rutile germanium dioxide (space group P4₂/mnm, no. 136) by CHGNet 0.3.0 (machine-learned potential) => volume 9.7 Å³ per atom; vs experimental value: volume 9.23 Å³/atom (diffraction)